Computed values

stannite CuZn2InS4 in I-42m; r²SCAN; Pugh's ductility index (B/G): 2.43; speed of longitudinal sound waves: 5.15 km/s; S-wave velocity V<sub>S</sub>: 2.65 km/s; average speed of sound: 2.97 km/s; Debye temperature (Θ<sub>D</sub>): 324 K; κ<sub>min</sub>: 0.78 W m-1 K-1 [experiment: CuZn2InS4 (sphalerite, cation-disordered, F-43m): Debye temperature = 296 K (ceramic, calorimetric, heat capacity)]
LaAu<sub>3</sub>In in Cmcm, No. 63; r²SCAN (remark: metallic, and in good metals electrons carry most of the heat); Pugh's ductility index (B/G): 6.90; speed of longitudinal sound waves: 2.86 km/s; S-wave velocity V<sub>S</sub>: 1.00 km/s; average speed of sound: 1.13 km/s; Debye temperature (Θ<sub>D</sub>): 118 K; κ<sub>min</sub>: 0.33 W m-1 K-1
Cu<sub>2</sub>Ga<sub>3</sub>Al in P-4m2, No. 115; r²SCAN (remark: metallic, and in good metals electrons carry most of the heat); Pugh's ductility index (B/G): 2.29; speed of longitudinal sound waves: 4.90 km/s; S-wave velocity V<sub>S</sub>: 2.58 km/s; average speed of sound: 2.88 km/s; Debye temperature (Θ<sub>D</sub>): 342 K; κ<sub>min</sub>: 0.89 W m-1 K-1
Ba<sub>2</sub>Rh<sub>2</sub>Ir<sub>3</sub>B<sub>4</sub> in Fmmm, No. 69; r²SCAN (remark: metallic, and in good metals electrons carry most of the heat); Pugh's ductility index (B/G): 1.93; speed of longitudinal sound waves: 5.17 km/s; S-wave velocity V<sub>S</sub>: 2.87 km/s; average speed of sound: 3.19 km/s; Debye temperature (Θ<sub>D</sub>): 385 K; κ<sub>min</sub>: 0.99 W m-1 K-1